Computed values

When Fe5In (Cmmm) is calculated with PBEsol, the total magnetic moment per atom is 1.94 μB per atom. When hexagonal IrCo5 (P-62m) (+3.6% shear, axes [1-100] and [0001]) is calculated with PBEsol, the total magnetic moment per atom is 1.32 μB per atom. When B2 TiCo (Pm-3m) is calculated with LDA, the total magnetic moment per atom is 0.00 μB per atom. We ran PBEsol on orthorhombic Mn3Co2PtNi2 (Fmm2) (remark: doubtful) and found that its total magnetic moment per atom is 0.00 μB per atom. We ran WC on cubic TaNbNiAl (F-43m) (constrained to the TaMoNiAl lattice) and found that its total magnetic moment per atom is 0.00 μB per atom. When orthorhombic Ba2MnS3 (Pnma) (constrained to the Ba2ZnS3 lattice) is calculated with r2SCAN, the total magnetic moment per atom is 0.83 μB per atom. We ran r2SCAN on Co5AlCu (I4mm) and found that its total magnetic moment per atom is 1.16 μB per atom. We ran PBEsol on tetragonal FeNi9Zn2 (P4/mmm) and found that its total magnetic moment per atom is 0.51 μB per atom. When Pr2ZnSi (P4/mmm) is calculated with r2SCAN, the total magnetic moment per atom is 1.26 μB per atom. When orthorhombic MnFe3PtNi (Pmm2) (at 2.5 gigapascals) is calculated with PBEsol (remark: doubtful), the total magnetic moment per atom is 0.94 μB per atom. When NiSeO3 (Pnma) (-1.5% biaxial strain in the (001) plane) is calculated with r2SCAN (remark: not the ground state), the total magnetic moment per atom is 0.40 μB per atom. We ran r2SCAN on MgLa2CrO6 (R-3) (-1.6% biaxial strain in the (0001) plane) and found that its total magnetic moment per atom is 0.20 μB per atom. When rhombohedral CaRhF6 (R-3m) is calculated with AM05 (remark: doubtful: the smearing may have much effect on the result), the total magnetic moment per atom is 0.11 μB per atom. When tetragonal Ti3VCo4 (P4/mmm) is calculated with optPBE-vdW, the total magnetic moment per atom is 0.57 μB per atom. We ran LDA on tetragonal FeCu2Ga (P4/mmm) (constrained to the FeNi2Ga lattice) and found that its total magnetic moment per atom is 0.35 μB per atom. We ran TPSS on Cu3Co4Ni5 (Pmm2) and found that its total magnetic moment per atom is 0.79 μB per atom. We ran AM05 on cubic NbMn2Ga (Fm-3m) ((001)-layered antiferromagnetic order) and found that its total magnetic moment per atom is 0.00 μB per atom. When orthorhombic Sc2CrAuC (Cmmm) (up-up-down spin configuration) is calculated with mBEEF (remark: doubtful), the total magnetic moment per atom is 0.15 μB per atom. We ran r2SCAN on orthorhombic Fe4O5 (Cmcm) (remark: not the ground state) and found that its total magnetic moment per atom is 2.00 μB per atom. When rhombohedral GdNiAl4Ge2 (R-3m) is calculated with optPBE-vdW, the total magnetic moment per atom is 0.87 μB per atom. Experimentally, it has a saturation moment per atom of 0.8413 μB (polycrystal, in a saturating field, 3 K, VSM magnetisation at 80 kOe). When Fe6AlGe (P-6m2) (spins alternating (0001) planes) is calculated with HSE06, the total magnetic moment per atom is 0.15 μB per atom. We ran HSE06 on trigonal Ba2PbMnO6 (P-3m1) (moments aligned in the same direction) and found that its total magnetic moment per atom is 0.30 μB per atom. When orthorhombic Co5Au (Cmmm) (constrained to the Pd5Au lattice) is calculated with r2SCAN, the total magnetic moment per atom is 1.65 μB per atom. We ran r2SCAN on FeCoB2 (Amm2) (remark: doubtful) and found that its total magnetic moment per atom is 0.12 μB per atom. We ran optB88-vdW on orthorhombic MnPbSb2O8 (Cmmm) and found that its total magnetic moment per atom is 0.29 μB per atom. We ran mBEEF on tetragonal ReRh5Ni2 (I4/mmm) and found that its total magnetic moment per atom is 0.23 μB per atom. We ran r2SCAN on tetragonal CeRu2As2 (I4/mmm) and found that its total magnetic moment per atom is 0.12 μB per atom. Measurements on CeRu2As2 (I4/mmm) find a saturation moment per atom of 0.234 μB (powder, in a saturating field, along c, 2 K, high-field magnetisation along the easy axis). We ran r2SCAN on tetragonal DyRu2Si2 (I4/mmm) and found that its total magnetic moment per atom is 0.96 μB per atom. When NpCo2Ge2 (I4/mmm) is calculated with PBEsol+U, the total magnetic moment per atom is 0.80 μB per atom. We ran HSE06 on orthorhombic Ca2CoCuO4 (Immm) (Immm ordered phase, 100% dissimilar pairs) and found that its total magnetic moment per atom is 0.38 μB per atom. We ran HSE06 on trigonal V2MoS2Se4 (P3m1) and found that its total magnetic moment per atom is 0.22 μB per atom. We ran HSE06 on mawsonite (Cu6Fe2SnS8) (remark: not the ground state) and found that its total magnetic moment per atom is 0.47 μB per atom.